First-principles data

Calculations on Ta$_{3}$Cr (space group Pm$\bar{3}$n) with DFT-PBEsol yield a net magnetic moment μ of 0.3 μ_B/atom.
Calculations on Fe3Si (space group Fm-3m) with DFT (r2SCAN) yield a net magnetic moment μ of 1.6 μ_B/atom. In experiments on it, the saturation moment per atom is 1.2 μB (DO3, extrapolated to 0 K).
With SCAN, we obtain for Ba$_{2}$FeSbO$_{6}$ (space group Fm$\bar{3}$m) (remark: not the ground state) a net magnetic moment μ of 0.5 μ_B/atom.
Calculations on PtNiCu$_{2}$ (space group Pmm2) with DFT-PBEsol yield a net magnetic moment μ of 0.1 μ_B/atom.
With DFT (LDA), we obtain for LiLu$_{2}$RuO$_{6}$ (space group P2$_{1}$/c) a net magnetic moment μ of 0.3 μ_B/atom.
Calculations on Co$_{3}$PtN (space group Pm$\bar{3}$m) with vdW-DF-cx yield a net magnetic moment μ of 1.0 μ_B/atom.
With DFT-PBEsol, we obtain for V3Al (space group Pm-3n) (+1.5% uniaxial strain along [110], other dimensions held) a net magnetic moment μ of 0.0 μ_B/atom.
With rVV10, we obtain for CoRh$_{3}$O$_{8}$ (space group R$\bar{3}$m) a net magnetic moment μ of 0.1 μ_B/atom.
With DFT-PBEsol, we obtain for NbMnGa (space group I4mm) (remark: doubtful) a net magnetic moment μ of 0.1 μ_B/atom.
With DFT-PBEsol, we obtain for MnAl (space group P4/mmm) (at a pressure of 10 GPa) a net magnetic moment μ of 0.9 μ_B/atom.
Calculations on NiWO4 (space group P2/c) (+0.75% biaxial strain in the (010) plane) with DFT-PBEsol (remark: not the ground state) yield a net magnetic moment μ of 0.3 μ_B/atom.
Calculations on Nb$_{3}$CoAl$_{3}$Ga$_{2}$ (space group P$\bar{6}$2m) with HSE12 (remark: doubtful: the cell isn't fully relaxed) yield a net magnetic moment μ of 0.1 μ_B/atom.
Calculations on WVS₃Se (space group P3m1, No. 156) (+1% biaxial strain in the (0001) plane) with DFT (LDA) yield a net magnetic moment μ of 0.1 μ_B/atom.
Calculations on Cu$_{8}$Co (space group I4/mmm) (lattice parameters set to Cu$_{8}$Al values) with DFT-PBEsol yield a net magnetic moment μ of 0.1 μ_B/atom.
Calculations on Pt$_{7}$Ni$_{2}$ (space group P$\bar{3}$1m) (+1.6% equibiaxial strain in (11$\bar{2}$0)) with HSE12s yield a net magnetic moment μ of 0.6 μ_B/atom.
Calculations on MnIr (space group Cmmm) with optB86b-vdW (remark: not the ground state) yield a net magnetic moment μ of 0.7 μ_B/atom.
Calculations on FeGe$_{2}$ (space group I4/mcm) with hybrid DFT (HSE06) yield a net magnetic moment μ of 0.7 μ_B/atom.
With mBEEF, we obtain for YCo (space group Cmcm) (on the lattice of YGe) a net magnetic moment μ of 0.4 μ_B/atom. Measurements on YCo (amorphous) find a saturation moment per atom of 0.3 μB (film, 4.2 K).
With DFT (LDA), we obtain for TaVIr2O8 (space group Immm) a net magnetic moment μ of 0.0 μ_B/atom.
With hybrid DFT (HSE06), we obtain for Ti$_{2}$MoVN$_{4}$ (space group P3m1) a net magnetic moment μ of 0.4 μ_B/atom.
Calculations on CaNi$_{4}$O$_{8}$ (space group R$\bar{3}$m) (+0.5% equibiaxial strain in (0001)) with DFT-PBEsol yield a net magnetic moment μ of 0.1 μ_B/atom.
Calculations on Mn$_{2}$CoGa (space group F$\bar{4}$3m) (+1.2% equibiaxial strain in (001)) with mBEEF yield a net magnetic moment μ of 2.0 μ_B/atom. Experimentally, unstrained Mn2CoGa (F-43m) has a saturation moment per atom of 0.5125 μB (polycrystal, 5 K, SQUID VSM magnetisation).
With DFT (r2SCAN), we obtain for Eu10MgCd (space group I4/mmm) a net magnetic moment μ of 6.5 μ_B/atom.
Calculations on M'-GdTaO$_{4}$ (-2% equibiaxial strain in (001)) with hybrid DFT (HSE06) yield a net magnetic moment μ of 1.2 μ_B/atom. Experimentally, unstrained GdTaO4 (C2/c) has a saturation moment per atom of 1.147 μB (powder, saturating magnetisation at 2 K and 9 T).